## hexagonal lithium fluoride (LiF) [P6_3/mmc]
r2SCAN+D3(BJ)-ATM results
volume: 9.2 Å³ per atom
experimental value: LiF (Fm-3m): volume = 8.17 Å³/atom (diffraction)

## orthorhombic Cd2HgZnSTe3 [Amm2]
LDA results
volume: 29.3 Å³ per atom

## orthorhombic In2SnTeO8 [Cmmm], at 6 GPa
rev-vdW-DF2 results
volume: 12.3 Å³ per atom

## orthorhombic CaAg3Zn2 [Cmmm]
r2SCAN+D3(BJ)-ATM results
volume: 18.8 Å³ per atom

## cubic FeTaF6 [Fm-3m], under uniaxial strain of -1% in the [001] direction
CHGNet 0.3.0 (machine-learned potential) results
volume: 17.0 Å³ per atom

## orthorhombic calcium orthostannate (Ca2SnO4) [Pbam], (001) biaxial strain, ε = -3%
HISS results
volume: 12.3 Å³ per atom
experimental value: unstrained Ca2SnO4 (Pbam): volume = 13.02 Å³/atom (diffraction)

## TiSnO4 [Pmma], 2 + 2 superlattice
PBEsol results
volume: 12.6 Å³ per atom

## CaTi2Ir2 [I4/mmm], at 2.5 GPa
rMS-RPBEl results
volume: 19.2 Å³ per atom

## monoclinic Hf2ZrTi3N6 [C2/m], under uniaxial strain of -1.6% in the [100] direction
HSE06 results
volume: 10.4 Å³ per atom

## trigonal Pb5Si2C [P3m1]
SevenNet-0 (machine-learned potential) results
volume: 28.0 Å³ per atom

## tetragonal ZrTiAg [I4mm], under uniaxial strain of -1% in the [100] direction
HSE06 results
volume: 19.1 Å³ per atom

## orthorhombic Ti4Ta4SiGe3 [Amm2]
rev-vdW-DF2 results
volume: 17.0 Å³ per atom

## tetragonal ScPt2Si2 [I4/mmm]
HSE06 results
volume: 16.0 Å³ per atom

## monoclinic Ba2Ga4Te5Se3 [Pm]
BEEF-vdW results
volume: 34.9 Å³ per atom

## tetragonal lanthanum arsenate (LaAsO4) [I4_1/a]
SevenNet-l3i5 (machine-learned potential) results
volume: 13.7 Å³ per atom

## rhombohedral Pb5Se4Te [R-3m], at 4 GPa
PBEsol results
volume: 27.4 Å³ per atom

## tetragonal CuRh2 [I4/mmm]
r²SCAN results
volume: 13.1 Å³ per atom

## InAlP2 [P-4m2], +0.5% biaxial strain in the (110) plane
GFN1-xTB (tight binding) results
volume: 23.9 Å³ per atom

## TaNbMo2 [Fm-3m]
rMS-RPBEl results
volume: 16.6 Å³ per atom

## cubic CaAgRhH6 [F-43m], under uniaxial strain of +0.75% in the [001] direction
PET-OMat-S (machine-learned potential) results
volume: 9.7 Å³ per atom

## Zr8Pt2AgAu [I4/mmm]
PBEsol results
volume: 20.0 Å³ per atom

## tetragonal MgZn2WAs4 [I-42m]
r²SCAN results
volume: 23.8 Å³ per atom

## cubic Hf4Ir4BiSb3 [P-43m]
r2SCANh results
volume: 20.9 Å³ per atom

## NiAs-type magnesium selenide
r²SCAN results
volume: 20.5 Å³ per atom

## ZrTa2C3 [Immm]
TM results
volume: 11.6 Å³ per atom

## GaAl4Sb5 [I-4m2]
r²SCAN results
volume: 29.4 Å³ per atom

## Ag2CuAuGa8 [I4/mmm]
r²SCAN results
volume: 18.3 Å³ per atom

## cubic CuRh3Al4 [Im-3m]
r²SCAN results
volume: 13.2 Å³ per atom

## tetragonal CuAgMnSbS4 [I-4]
HSE06 results
volume: 22.8 Å³ per atom

## tetragonal V4WRu [P4/mmm]
r²SCAN results
volume: 13.6 Å³ per atom

## trigonal Zn5CdSe6 [P31m]
Stillinger-Weber (force field) results
volume: 23.5 Å³ per atom

## triclinic CsLiTeBrCl5 [P1]
PET-OMAD-S (machine-learned potential) results
volume: 33.1 Å³ per atom